formula; symmetry; case; experiment; functional; remark; result
monoclinic Ta3NbV; C2/m; W(Ta) (next to 2 Nb, 8 Ta and 4 V), 8.33% W doping; -; DFT-HSE06; doubtful: the k-mesh, or the interpolation on it, may be too coarse; density of states within about 0.4 eV of the Fermi level 0.992 states/eV per atom
tetragonal LaZnPO(101); P4/nmm; slab thickness = 3.6 Å; -; AM05; -; ionization energy 3.83 eV
orthorhombic Sc3CAs; Cmcm; La(Sc) (14-fold site), 8.33% La doping; -; r²SCAN+SOC; -; density of states within about 0.4 eV of the Fermi level 0.733 states/eV per atom
zircon-type lutetium orthovanadate; -; -; optical gap = 3.76 eV (at an unstated temperature, by optical absorption, on a single crystal); RS-DDH; -; "calculated widest gap near the Fermi level 5.322 eV; calculated gap between filled and empty levels 5.322 eV"
tetragonal Rb2TiBrCl5; I4mm; -; -; PET-OMat-S (machine-learned potential); -; volume 30.9 Å³/atom
Ni3Ge2; P2/c; -; -; r²SCAN+rVV10; -; density of states within about 0.4 eV of the Fermi level 0.474 states/eV per atom
Ti8SiC3; R-3m; Ta substituting for Ti (3-fold site), 1 in 16; -; HSEsol; -; density of states within about 0.4 eV of the Fermi level 0.446 states/eV per atom
tetragonal Mg5Zn4; I4/mmm; Cd(Zn), 1 out of 12; -; DFT-HSE06; -; density of states within about 0.4 eV of the Fermi level 0.307 states/eV per atom
chalcopyrite zinc germanium phosphide; -; Re(Ge), 1 out of 8; -; r²SCAN+D3(BJ)-ATM; -; calculated gap between filled and empty levels 0.000 eV
orthorhombic BaCaGe; Pnma; Na(Ca), 1 out of 8; -; N12; doubtful: it includes the strain energy of another functional's geometry; substitution energy 1.01 eV
monoclinic BaGaSnSb3; P21/m; neutral V(Sb) (next to 2 Ba, 3 Ga and 1 Sn), 24-site supercell; -; DFT-r2SCAN; -; density of states within about 0.4 eV of the Fermi level 0.333 states/eV per atom
orthorhombic ordered Mo1.5W0.5Ru5Cu; Imm2; -; -; DFT-PBEsol; -; "density of states within about 0.4 eV of the Fermi level 0.779 states/eV per atom; shear modulus (Hill average) 152.4 GPa; Young's modulus (Hill average) 392.9 GPa; highest zone-centre vibration of the computed cell 265.0 cm⁻¹; energy of mixing from W2Ru5Cu and Mo2Ru5Cu in the Amm2 structure -0.025 meV/atom; Poisson's ratio (Hill average) 0.289"